Calculated properties

According to PBEsol, MnSb (P63/mmc) (remark: doubtful) has a density of states within about 0.2 eV of the Fermi level of 0.749 states/eV per atom.

In experiments on BP (F-43m), the smallest direct gap is 4.25 eV (film, photo- and electroreflectance). According to HSE06@PBE, wurtzite BP(10-10) surface (P63mc) (11.0 Å film) has a calculated smallest direct gap of 2.285 eV.

At the PBE level, Hf1 N5 Ti2 V1 Zr1 (Imm2) shows a net moment of 0.11 μB/atom.

According to PBEsol, ordered W0.4Mo0.6 (C2/m) has a shortest distance between two atoms of 2.717 Å.

At the HSE06@PBE level, a neutral O vacancy (next to 2 Al) in CaLaAlO4 (I4mm) (35-atom cell) shows a calculated widest gap near the Fermi level of 3.264 eV and a calculated gap between filled and empty levels of 1.864 eV.

At the PBE level, the N_O defect (next to 3 Mg and 1 Zn) in ordered Mg0.5Zn0.5O (P3m1) (1 in 16) shows a net spin moment of the cell of 1 μB.

According to PBEsol, the As_Si defect (next to 4 Hf, 2 Si and 3 Ti) in ordered Hf0.5Ti0.5Si (P21/m) (1 in 16) (remark: doubtful: it includes the strain energy of another functional's geometry) has a substitution energy of 0.53 eV.

According to B3LYP, MgS (P63mc) has a calculated widest gap near the Fermi level of 4.995 eV and a calculated gap between filled and empty levels of 4.995 eV.